Computed values

At the GW (G0W0@LDA) level, rock salt calcium monosulfide (at p = 1.5 GPa) shows a calculated direct gap Eg,dir of 5.027 eV. When CaS (Fm-3m) at ambient pressure is measured, the smallest direct gap is 5.3 eV.
According to PBEsol, SiO2 (space group Pna21) (+3% uniaxial strain along [001]) has a calculated direct gap Eg,dir of 5.505 eV. Experiment gives unstrained SiO2 (P42/mnm) an optical gap of 8.75 eV (single crystal, 290 K, optical absorption threshold).
According to LDA, farringtonite (Mg3P2O8) (+4.5% shear deformation between [100] and [010]) has a calculated direct gap Eg,dir of 4.913 eV.
At the PBE level, rock salt lead monoselenide shows a calculated direct gap Eg,dir of 0.318 eV. Experimentally, it has a smallest direct gap of 0.29 eV (rocksalt, 300 K, direct).
At the PBE level, LaScO3 (space group P63/mmc) (+2% uniaxial strain along [0001]) shows a calculated direct gap Eg,dir of 3.360 eV. In experiments on unstrained LaScO3 (Pnma), the band gap is 6.0 eV (onset of optical conductivity).
According to PBEsol, BaPbTi2O6 (space group Fm-3m, no. 225) has a calculated direct gap Eg,dir of 1.919 eV.
According to PBE0@PBE, InGa2Al3As6 (space group Pm) has a calculated direct gap Eg,dir of 2.482 eV.
According to HSE06@PBE, Mg2LaTaO6 (space group R-3, no. 148) has a calculated direct gap Eg,dir of 6.216 eV.
At the LDA+U level, BST 50/50 (BaSrTi2O6) (space group Fm-3m, no. 225) (-3% (001) biaxial strain) shows a calculated direct gap Eg,dir of 2.149 eV. Experimentally, BaSrTi2O6 (alloy, Pm-3m) has a smallest direct gap of 3.96 eV (film, optical transmittance).
According to r2SCAN, GaAl2Sb3 (space group I-4m2) has a calculated direct gap Eg,dir of 1.050 eV.
According to PBEsol, Zn4Ga2O7 (space group P63/mmc, no. 194) has a calculated direct gap Eg,dir of 0.917 eV.
At the GW (G0W0@PBE) level, K4Cl3Br (space group Pmmm, no. 47) (-1.2% (010) biaxial strain) shows a calculated direct gap Eg,dir of 7.396 eV.
At the r2SCAN+rVV10 level, YAlN2 (space group P3m1, no. 156) shows a calculated direct gap Eg,dir of 2.802 eV.
According to PBE, SnGe2Te3 (space group P-3m1, no. 164) (+2% (0001) biaxial strain) has a calculated direct gap Eg,dir of 0.317 eV.
At the HSE06@PBE level, WMoSe4 (space group P-3m1) shows a calculated direct gap Eg,dir of 1.916 eV. Experiment gives WMoSe4 (alloy, P63/mmc) a smallest direct gap of 1.56 eV (optical absorption at room temperature).
At the AM05 level, t-zirconium(IV) oxide (+4.5% shear deformation between [001] and [100]) shows a calculated direct gap Eg,dir of 4.133 eV. Experiment gives ZrO2 (tetragonal, P42/nmc) a smallest direct gap of 5.87 eV (film, nanostructure, 5 nm layers in Al2O3 nanolaminate, Al2O3 absorption subtracted, optical transmission and reflection).